DFT results

| Compound | Space group | System | Method | Result | experimental value |
|---|---|---|---|---|---|
| ZnAl2Te4 | I-4 | - | r²SCAN+rVV10 | ΔEf -0.55 eV/atom | - |
| ScNi5P2 | Immm | - | r2SCAN meta-GGA | B0 187 GPa | - |
| SrEr2S4 | Pnma | - | HSE06 hybrid DFT | ΔEf -2.37 eV/atom | - |
| Ba5Sb2O2 | P4/mmm | - | r²SCAN+rVV10 | net magnetic moment μ 0.00 μB per atom | - |
| KCuO2 | Cmcm | - | r²SCAN+U | net magnetic moment μ 0.00 μB per atom | - |
| MgGa2SnN4 | Pmn21 | - | G0W0 with spin-orbit coupling | theoretical band gap 2.83 eV | - |
| Nb3Se4 | P63/m | - | r2SCAN meta-GGA | shear modulus 45 GPa; Young's modulus of elasticity 113 GPa | - |
| BaRuO4 | I41/a | - | r2SCAN meta-GGA | shear modulus 21 GPa; Young's modulus of elasticity 56 GPa | - |
| Sb2C4O5F12 | C2/c | - | r²SCAN+D4 | theoretical smallest valence-to-conduction band separation at the same k-point 5.01 eV | - |
| Sc4HfN4 | R-3m | - | the RPA on the bulk modulus (on r²SCAN's orbitals) | bulk modulus in the random-phase approximation 171 GPa | - |
| ilmenite-type NiMnO3 | R-3 | (0001) surface | r²SCAN+U | surface energy σ 1.05 J/m2 | - |
| ErNbN2 | P63/mmc | - | r²SCAN+rVV10 | shear modulus 182 GPa; Young's modulus of elasticity 444 GPa | - |
| ZrMnGe | Pnma | - | r2SCAN meta-GGA | ρ 7.10 g/cm³; E_hull (compound itself excluded from the hull) 6 meV/atom; cohesion energy 4.97 eV/atom; density of states at the Fermi level 0.26 per eV per atom | - |
| HgIn2Te2 | P21/m | (001) surface, another cut | r2SCAN meta-GGA | surface energy σ 0.23 J/m2 | - |
| ordered ZnSe0.8S0.2 | R3m | - | r2SCAN meta-GGA | B0 67 GPa | - |
| beryl (Be3Al2Si6O18) | - | (0001)-oriented surface | r2SCAN meta-GGA | surface energy σ 1.68 J/m2 | - |
| Mn2VGa | P4/mmm | - | PBEsol+DMFT at 600 K with a fixed double counting | magnetic-ion contribution to the states at the poorer edge of the DMFT gap (0 if there is no gap or a wide band sets it) 0.00 %; DMFT average long-lived local moment per Mn atom 1.69 μB | - |
| SeI2 (310) surface | P42/mnm | - | r²SCAN+rVV10 | surface energy σ 0.12 J/m2 | - |
| HfZr2Rh3 | Immm | (110) surface | r2SCAN meta-GGA | surface energy σ 1.94 J/m2 | - |
| Al2VO5 | Cmcm | bands: r2scan | constrained RPA (on r²SCAN's bands without spin) | Hubbard parameter U of the frontier d bands in the constrained random-phase approximation 4.2 eV; intra-atomic exchange parameter J_cRPA for the frontier d states 0.42 eV; U/W for the frontier d manifold in the constrained random-phase approximation 1.91; energy needed to transfer an electron from one ion to another, normalized by its orbitals' broadening from hopping 4.15 | - |
| MgAuSb | F-43m | - | HSE06 hybrid DFT | theoretical band gap 0.00 eV | - |
| Heusler Ni2TaAl (111) surface | - | spin polarization neglected | r2SCAN meta-GGA | WF 4.62 eV | - |
| Ga2AlAsSe2S | Cm | - | r²SCAN+rVV10 | net magnetic moment μ 0.00 μB per atom | - |
| Ag4CdGe2S7 | Cc | - | r2SCAN meta-GGA | B0 53 GPa | - |
| SrCd(CO3)2 | R-3 | - | r2SCAN meta-GGA | ΔEf -1.96 eV/atom | - |
| ordered Sr0.5Ca0.5O2 | P4/mmm | - | derived from diffusion Monte Carlo on cohesion (with LDA's fixed nodes) and from the RPA on formation and cohesion (on r²SCAN's orbitals) | cohesive energy missed by the RPA 0.15 eV/atom | - |
| ReO3-type AlF3 | - | - | r2SCAN meta-GGA | B0 136 GPa | AlF3 (R-3c): bulk modulus 53.06 GPa (powder, 295 K, diamond-anvil X-ray diffraction) |
| Ti10FeSb5 | I422 | - | r2SCAN meta-GGA | net magnetic moment μ 0.00 μB per atom | - |
| Mn8Ge | Fmmm | - | r2SCAN meta-GGA | ΔEf -0.04 eV/atom | - |
| YNbGe | P4/nmm | - | r2SCAN meta-GGA | largest site-resolved magnetic moment 0.23 μB; volume magnetization μ0M 0.13 T; Fermi-level spin polarization magnitude 43 %; energetic preference for ferromagnetism over the lowest-lying alternative ordering 7 meV per magnetic atom | - |
| NdFeRu (211) surface | Imma | - | r2SCAN meta-GGA | WF 3.14 eV | - |
| VCoIr | P21/m | - | r2SCAN meta-GGA | ΔEf -0.27 eV/atom | - |